| compound | symmetry | case | theory | remark | result | experimental value |
|---|---|---|---|---|---|---|
| cubic Ni5 Sc1 | F4̄3m | +1.6% biaxial strain parallel to (111), zero out-of-plane strain | PET-OMAD-S (machine-learned potential) | without LO-TO splitting | highest Γ-point phonon frequency 388 cm-1 | - |
| NaFeO6I | P312 | - | LDA+U | - | directional harmonic mean hole mass ⟨1/mh*⟩⁻¹ 2.115 m₀; maximum site-projected spin moment 1.982 Bohr magnetons | - |
| tetragonal Al1 Cr2 Mn3 | P4/mmm | biaxially strained by +1.5% in the (001) plane | HSEsol | - | volume per atom 11.0 Å^3/atom | - |
| β-Sn | I41/amd | +0.8% biaxial strain in the (100) plane | DFT (r2SCAN) | - | volume per atom 27.8 Å^3/atom | unstrained Sn (I41/amd): volume 27.06 Å³/atom (298 K, diffraction) |
| cubic Ga1 N1 Sc3 | Pm3̄m | - | HSEsol | - | average DOS within approximately ±0.2 eV of the Fermi level 0.358 states/eV per atom | - |
| Cs2GeF4Br2 | I4/mmm | - | HSE12s | - | C44 2.48 GPa; maximum zone-centre vibrational frequency of the computational cell 609.5 cm-1; Poisson's ratio (Voigt–Reuss–Hill average) 0.346; longitudinal wave velocity of the polycrystalline aggregate 2.220 km/s; speed of sound (shear waves, polycrystal) 1.078 km/s; Debye temperature ΘD from the average sound velocity 117.0 K | - |
| BeS | P42/mnm | - | DFT (r2SCAN) | without LO-TO splitting | highest Γ-point phonon frequency 620 cm-1 | - |
| tetragonal Fe6 Pb1 Si1 | P4/mmm | - | DFT (r2SCAN) | doubtful: it relaxed to a cell whose proportions differ from the given one's by over 8% | average DOS within approximately ±0.2 eV of the Fermi level 0.512 states/eV per atom; near-EF spin polarization -37.64 %; Hill shear modulus 35.38 GPa; Young's modulus E in the Hill approximation 98.21 GPa; C11 174.3 GPa; C12 164.9 GPa | - |
| rhombohedral CuCrSe₂ (copper chromium diselenide) | R3m | pressurized to 15 GPa | DFT (r2SCAN) | - | volumetric change -12.60 % | - |
| monoclinic Mg1 Rb2 Se4 Th1 | P2/m | - | DFT (PBEsol) | without LO-TO splitting | highest Γ-point phonon frequency 220 cm-1 | - |
| tetragonal Cr1 Rh2 Sn1 | I4/mmm | uniaxially strained by +2% along [110], zero transverse strain | rev-vdW-DF2+SOC | - | magnetization M 0.00 μ_B/atom | - |
| orthorhombic ordered Mg₀.₅Zn₀.₅O | Pmmn | biaxially strained by -0.75% in the (100) plane | WC | - | computed minimum direct band gap 3.006 eV | Mg0.5Zn0.5O (alloy, P63mc): band gap 4.5 eV (film) |